First-principles data

When Pb₃SnS₄ [Cmmm] (under 1.5 GPa pressure) is calculated with r2SCAN meta-GGA, the volume is 25.5 Å³ per atom.
We ran DFT (PBEsol) on NaBaLaBr₆ [P3] and found that its volume is 29.6 Å³ per atom.
When Cr₄Zn₂CN [P3̄m1] is calculated with r2SCAN meta-GGA, the volume is 10.8 Å³ per atom.
When InAl₃N₂P₂ [P3m1] is calculated with DFT (PBEsol), the volume is 16.5 Å³ per atom.
We ran DFT (PBEsol) on YWO₄ [I4₁/a] and found that its volume is 12.2 Å³ per atom.
When Au₂In₄Bi [I4mm] is calculated with r2SCAN meta-GGA, the volume is 24.1 Å³ per atom.
When RuNi₂Si₂ [I4/mmm] is calculated with r2SCAN meta-GGA, the volume is 12.2 Å³ per atom.
We ran r2SCAN meta-GGA on CuIn5 [P4/mmm] (-3% biaxial strain in the (100) plane) and found that its volume is 22.7 Å³ per atom.
We ran optB86b-vdW on Au₂NiIn [I4/mmm] and found that its volume is 16.5 Å³ per atom.
We ran HSE06 hybrid DFT on PtCu₃Al [Imm2] and found that its volume is 13.0 Å³ per atom.
When BiO2 [C2/c] (+1.5% biaxial strain in the (100) plane) is calculated with DFT (PBEsol), the volume is 14.4 Å³ per atom. Experiment gives unstrained BiO2 (C2/c) a volume of 13.98 Å³/atom (diffraction).
We ran TM on Sc2PSb [P63/mmc] and found that its volume is 21.4 Å³ per atom.
When BaTiO₃ [Amm2] is calculated with DFT (PBEsol), the volume is 12.8 Å³ per atom. As measured, BaTiO3 (Amm2) has a volume of 12.87 Å³/atom (diffraction).
We ran DFT (PBEsol) on PbZrF₆ [Cmme] and found that its volume is 14.0 Å³ per atom.
When rock-salt GeS (under 2 GPa pressure) is calculated with rev-vdW-DF2, the volume is 19.2 Å³ per atom. As measured, GeS (Pnma) at ambient pressure has a volume of 20.48 Å³/atom (diffraction).
When ScPd2Ni [P4/mmm] (spins alternating (100) planes) is calculated with DFT (PBEsol), the volume is 14.4 Å³ per atom.
When Ta2Ru [C2/m] (+1.2% uniaxial strain along [100]) is calculated with HSE06 hybrid DFT, the volume is 16.6 Å³ per atom.
When BaSrCo₄P₈ [P4/mmm] is calculated with SOGGA, the volume is 16.3 Å³ per atom.
When C₆H₇IO₃ [P1] is calculated with rVV10, the volume is 10.6 Å³ per atom.
When TiTaNi5Pt [Pmm2] is calculated with PET-OMat-S (machine-learned potential), the volume is 12.7 Å³ per atom.
We ran vdW-DF3-opt1 on C₅H₂BrI₂N [P2₁/c] and found that its volume is 17.4 Å³ per atom. As measured, C5H2BrI2N (P21/c) has a volume of 18.93 Å³/atom (299 K, diffraction).
When TaNb₂WSe₈ [P6̄m2] is calculated with r2SCAN+rVV10, the volume is 22.0 Å³ per atom.
We ran HSE06 hybrid DFT on Pb₃Si₃N₈ [P6̄] and found that its volume is 13.7 Å³ per atom.
We ran PET-MAD-S 1.6 (machine-learned potential) on Sr₂Zn₃Ga₄Pb [P4̄m2] (under uniaxial strain of +0.8% in the [110] direction) and found that its volume is 22.0 Å³ per atom.